{"formula": "Na2TaNbO6", "sg": "R3, no. 146", "xc": "DFT (PBE)", "average electronic part of the relative permittivity": 3.820, "long-wavelength refractive index n∞ averaged over polarisation directions": 1.954, "signed birefringence (nε − nω)": -0.393}
{"formula": "manganese phosphide (MnP)", "case": "film, in (100) orientation,, approximately 8 Å thick", "xc": "DFT (PBE)", "N(E) within ~0.2 eV of EF [states/eV per atom]": 0.992}
{"formula": "GaAlNP", "sg": "P3m1", "xc": "DFT (PBEsol)", "lattice parameter a [Å]": 3.461, "c [Å]": 5.796}
{"formula": "high-temperature tetragonal niobium oxide phosphate", "case": "Si_P defect, on 1 of 4 sublattice sites", "xc": "DFT (PBE)", "remark": "doubtful", "net spin magnetic moment per cell [Bohr magnetons]": 0.000, "largest local magnetic moment (spin contribution) [Bohr magnetons]": 0.000}
{"formula": "GeSi3C3Sn", "sg": "P3m1, no. 156", "xc": "PBE+D3(BJ)", "N(E) within ~0.4 eV of EF [states/eV per atom]": 0.111}
{"formula": "NiCo2Ge2", "sg": "P3m1, no. 156", "xc": "DFT-LDA", "remark": "without LO-TO splitting", "highest Γ-point phonon frequency [cm^-1]": 362}
{"formula": "TiTaSi4", "sg": "Amm2", "case": "neutral Ta vacancy, 30-atom cell, from the pure elements", "xc": "MACE-MPA-0 (machine-learned potential)", "formation energy E_f [eV]": 2.30}
{"formula": "In5GaSe6", "case": "atomically thin sheet", "xc": "DFT (PBEsol)", "remark": "doubtful", "electron affinity (EA) [eV]": 4.34}
{"formula": "barium metal (Ba)", "sg": "Im-3m, no. 229", "xc": "DFT-LDA", "bulk modulus [GPa]": 10, "experiment": "bulk modulus 9.81 GPa"}
{"formula": "Ga4TeSeS2", "sg": "Cm, no. 8", "case": "atomically thin sheet, 2-layer", "xc": "PBEsol+D3(BJ)", "remark": "doubtful", "ionisation energy [eV]": 5.59}
{"formula": "Ga8Se5S3", "case": "neutral V_S defect (site 1 of 3) in a sheet, periodic cell with 32 atoms", "xc": "DFT (PBEsol)", "electron affinity (EA) [eV]": 4.91}
{"formula": "BiSb3S2Te4", "sg": "Cm, no. 8", "case": "(010)-oriented surface, 4.2 Å thin film", "xc": "HSE03", "electron affinity (EA) [eV]": 3.49}
{"formula": "SrCuO2", "sg": "Cmcm", "case": "(001) surface, 4.0 Å film", "xc": "DFT (PBE)", "electron affinity (EA) [eV]": 3.78}
{"formula": "monoclinic indium monoselenide", "sg": "C2/m, no. 12", "xc": "r2SCAN+D3(BJ)", "lattice parameter a [Å]": 11.73, "lattice parameter b [Å]": 4.104, "c [Å]": 4.760, "D_calc [g/cm³]": 5.991, "average nearest-neighbor distance ⟨dNN⟩ [Å]": 2.677, "conventional-cell β [°]": 110.3, "experiment": "InSe (phase not stated): density 5.55 g/cm³"}
{"formula": "CoNi2Si6", "sg": "I4/mmm, no. 139", "case": "(100)-oriented surface, 7.6 Å thin film", "xc": "DFT (PBEsol)", "N(E) within ~0.2 eV of EF [states/eV per atom]": 0.270}
{"formula": "elemental silver (Ag)", "sg": "Fm-3m, no. 225", "case": "(111)-oriented surface, 21.5 Å thin film", "xc": "SCC-DFTB (tight binding)", "specific surface energy [J/m²]": 1.08, "experiment": "Ag (Fm-3m): mean surface energy 1.14 J/m²"}
{"formula": "anti-NiAs-type niobium mononitride", "case": "(10-10)-oriented surface, 5.1 Å thin film", "xc": "DFT (r2SCAN)", "specific surface energy [J/m²]": 2.35}
{"formula": "NiCu2Al", "sg": "F-43m, no. 216", "case": "(110)-oriented surface, 4.0 Å thin film", "xc": "DFT (PBE)", "N(E) within ~0.2 eV of EF [states/eV per atom]": 0.491}
{"formula": "ZrTi2N3", "sg": "P-3m1", "case": "(10-10) surface, 8.0 Å film", "xc": "PET-OMAD-S (machine-learned potential)", "specific surface energy [J/m²]": 2.97}
{"formula": "Bi2Sb2SeS2Te3", "case": "sheet", "xc": "RPBE+D3", "enthalpy of mixing from the two-dimensional end members Bi2Sb2Se3Te3 and Bi2Sb2S3Te3 of the same structure type [meV per atom]": -1.934}
{"formula": "WNbO4", "sg": "Cmmm, no. 65", "case": "(010)-oriented surface, 7.0 Å thin film", "xc": "DFT (PBE)", "WF [eV]": 5.19}
{"formula": "Fe2Co3Ni3", "sg": "P4mm, no. 99", "case": "Zn_Ni defect (next to 4 Co, 4 Fe and 4 Ni), 8.33% Zn doping", "xc": "DFT (PBEsol)", "lattice parameter a [Å]": 3.504, "c [Å]": 6.930, "average distance from the dopant site to its 12 nearest neighbors [Å]": 2.498, "relative change in volume per atom [%]": 0.547}
{"formula": "CSi7", "sg": "P-4m2, no. 115", "case": "N_C defect, on 1 of 4 sublattice sites", "xc": "DFT (PBEsol)", "remark": "doubtful", "substitution energy [eV]": -0.82}
{"formula": "thenardite (Na2SO4)", "sg": "Fddd", "xc": "MACE-MPA-0 (machine-learned potential)", "atomic volume [Å^3/atom]": 13.3, "experiment": "volume 12.67 Å³/atom (diffraction)"}